Simulation summary

Compound	Space group	Case	Method	Remark	Result	experiment
Ti2TaAl	P4/mmm	-	r2SCAN meta-GGA	-	density of states within about 0.2 eV of the Fermi level 1.002 states/eV per atom; mean Fermi velocity 3.440 10⁵ m/s	-
hexagonal Pt2SnSi2	P63/mmc, no. 194	-	GGA-PBEsol	-	calculated band gap 0.00 eV	-
orthorhombic YGaSe3	Pnma, no. 62	-	MACE-MPA-0+D3(BJ) (machine-learned potential)	-	shear modulus (Hill average) 21.02 GPa; Young's modulus (Hill average) 56.43 GPa; Poisson's ratio (Hill average) 0.342; longitudinal speed of sound in a polycrystal 3.873 km/s; transverse speed of sound in a polycrystal 1.896 km/s; elastic Debye temperature 224.7 K	-
rhombohedral BiAlO3	R3c, no. 161	biaxially strained by +0.5% in the (11-20) plane	PET-MAD-S 1.6 (machine-learned potential)	-	volume 11.2 Å³ per atom	-
tetragonal Pb3NiN2O	P4/mmm, no. 123	-	SevenNet-l3i5 (machine-learned potential)	doubtful: it relaxed to a cell whose proportions differ from the given one's by over 8%	volume 18.0 Å³ per atom	-
cubic Mn3Ga	Fm-3m, no. 225	-	DFT-LDA	-	density of states within about 0.2 eV of the Fermi level 1.163 states/eV per atom; mean Fermi velocity 1.666 10⁵ m/s; spin polarisation near the Fermi level 80.15 %; largest spin moment on one atom 1.898 μB; magnetocrystalline anisotropy (positive for an easy axis) 0.000 meV/atom; magnetocrystalline anisotropy per volume (positive for an easy axis) 0.000 MJ/m³	Mn3Ga (D0_22, I4/mmm): magnetic anisotropy constant = 1 MJ/m³ (298 K); Mn3Ga (I4/mmm): ordered moment = 3 μB (powder, for Mn, neutron diffraction)
rhombohedral TaS2 (tantalum disulfide)	R-3m, no. 166	-	SevenNet-l3i5 (machine-learned potential)	doubtful: it includes the strain energy of another functional's geometry	formation energy -1.02 eV per atom	TaS2 (P63/mmc): formation enthalpy = -354 kJ/mol (powder, Kubaschewski's thermochemical tables)
Sn3Pb3C4Ge2	Pmm2	-	HSE06 hybrid DFT	-	density of states within about 0.4 eV of the Fermi level 0.099 states/eV per atom	-
tetragonal Ru2Cu7Al3	I-4m2, no. 119	biaxially strained by +3% in the (001) plane	PET-OMat-S (machine-learned potential)	-	energy relative to the unstrained cell 1.983 meV/atom; mean in-plane stress, positive in tension 1.021 GPa	-
orthorhombic BaSrZnP2	Cmc21, no. 36	-	SevenNet-l3i5 (machine-learned potential)	-	shear modulus (Hill average) 19.35 GPa; Young's modulus (Hill average) 50.76 GPa; Poisson's ratio (Hill average) 0.311; longitudinal speed of sound in a polycrystal 4.071 km/s; transverse speed of sound in a polycrystal 2.131 km/s; elastic Debye temperature 235.2 K	-
trigonal Ca3Au2Cd2Sb4	P-3m1, no. 164	-	MACE-MPA-0 (machine-learned potential)	-	volume 27.4 Å³ per atom	-
orthorhombic Ni3Au2AgBi2	Amm2, no. 38	-	HSE06 hybrid DFT	-	density of states within about 0.2 eV of the Fermi level 0.347 states/eV per atom	-
hexagonal Pt6HfGe4	P-6m2, no. 187	-	PET-OMat-S (machine-learned potential)	-	lowest optical phonon at the zone centre (negative if imaginary) 33.74 cm⁻¹	-
trigonal Pd7Ge2Si2	P3m1, no. 156	-	vdW-DF-C09	-	density of states within about 0.4 eV of the Fermi level 0.322 states/eV per atom	-
monoclinic WRe3P6Sb2	Cm, no. 8	-	OFR2	doubtful: it includes the strain energy of another functional's geometry	formation energy -0.08 eV per atom	-
Ga2InPAs2	P3m1	+3% biaxial strain in the (0001) plane, other dimensions held	HSE06 hybrid DFT	-	calculated band gap 0.68 eV	-